crystal, symmetry, case, experiment, theory, remark, result
ordered Ge1.5Sn1.5N4, "Cc, monoclinic", -, -, DFT-PBE, doubtful, harmonic mean of the directional hole effective masses 1.644 m0
intermetallic Cu3Al2, "C2/m, monoclinic", (001) in-plane biaxial strain of +1%, -, DFT-PBEsol, -, DOS near EF (about ±0.2 eV) 0.203 states/eV per atom
tin platinum selenide SnPtSe4, "C2/m, monoclinic", -, -, PBE+D3(BJ), -, unit-cell edge length a 12.73 Å; unit cell dimension b 3.812 Å; lattice parameter c 6.581 Å; crystallographic density Dx 7.612 g cm⁻³; average nearest-neighbour interatomic distance 2.564 Å; interaxial angle β in the conventional cell 120.6 °
zinc indium gallium oxide Zn3InGaO6, "R3m, rhombohedral", -, "Zn3InGaO6 (amorphous): optical gap = 2.95 eV (298 K, nominal target composition, film Zn content differs, Tauc plot)", DFT-PBEsol, -, calculated band-gap energy 1.00 eV
lanthanum ferrite (LaFeO3), "P3m1, trigonal", -, "LaFeO3 (orthorhombic perovskite, Pnma): ordered moment = 3.9 μB (for Fe)", DFT (LDA), -, highest spin magnetic moment among all atomic sites 3.800 μB
NbWTi2O8, Pm, -, -, DFT-PBE, -, DOS near EF (about ±0.4 eV) 0.423 states/eV per atom
magnesium cadmium zinc oxide Mg2CdZn3O6, "Cm, monoclinic", (001) in-plane biaxial strain of -0.5%, -, DFT-PBEsol, doubtful, harmonic mean of the directional hole effective masses 0.606 m0
InAlPBi, "Pmm2, orthorhombic", -, -, PET-MAD-S 1.6 (machine-learned potential), without LO-TO splitting, top zone-centre optical mode 361 1/cm
tantalum vanadium sulfide TaVS5, "Pm, monoclinic", -, -, PET-OMAD-S (machine-learned potential), -, atomic volume 20.9 Å3/atom
ordered Sn0.2Si0.8C, "R3m, rhombohedral", -, -, DFT-PBE, -, atomic volume 11.6 Å3/atom
tantalum pentoxide (Ta2O5), "Cmmm, orthorhombic", -, Ta2O5 (Pmmm): volume = 12.73 Å³/atom (diffraction), PET-OMAD-S (machine-learned potential), -, atomic volume 13.8 Å3/atom
ordered Hf0.75Ti0.25N, "Cmmm, orthorhombic", -, -, DFT-PBE, -, atomic volume 11.1 Å3/atom
CdHgTe2, Pmc21, -, -, DFT-PBEsol, -, atomic volume 34.5 Å3/atom
PtSbSe3, "C2/m, monoclinic", -, -, rev-vdW-DF2, -, DOS near EF (about ±0.2 eV) 0.432 states/eV per atom
Li2CdSiSe4, "I-4, tetragonal", -, -, PBE+D4, doubtful, harmonic mean of the directional hole effective masses 1.149 m0
Ga3AsSb2, "I-4m2, tetragonal", -1.2% uniaxial deformation along [001], -, DFT-PBEsol, doubtful: the differences between the cells may be largely numerical noise or rounding; without LO-TO splitting, top zone-centre optical mode 237 1/cm
BiSbTe3, "Cm, monoclinic", -, -, hybrid DFT (HSE06), doubtful: it includes the strain energy of another functional's geometry, energy measured from that of the C2/m ordering with an unlike-pair fraction of 56% 2.798 meV atom⁻¹
TaNbCN, R3m, -, -, PET-OMat-S (machine-learned potential), -, atomic volume 11.2 Å3/atom
B1 titanium carbide, -, (001) in-plane biaxial strain of +1.5%, unstrained TiC (Fm-3m): volume = 10.13 Å³/atom (diffraction), PET-OMat-S (machine-learned potential), -, atomic volume 10.4 Å3/atom
Mg2Zn3O5, R3m, -, -, DFT-PBE, -, harmonic mean of the directional hole effective masses 0.740 m0
Cu2CdSiSe4, "I-4, tetragonal", -, -, DFT-PBEsol, -, heat of formation -0.35 eV per atom
TiAl3-type NbGa3, -, -, -, MACE-MPA-0 (machine-learned potential), without LO-TO splitting, top zone-centre optical mode 230 1/cm
MgZn2S2Se, "P3m1, trigonal", -, -, LAK, -, calculated band-gap energy 2.56 eV
rutile ZnF2, P42/mnm, +1.5% uniaxial strain along [001], unstrained ZnF2 (P42/mnm): band gap = 7.0 eV, HSE06@PBE, -, calculated band-gap energy 5.89 eV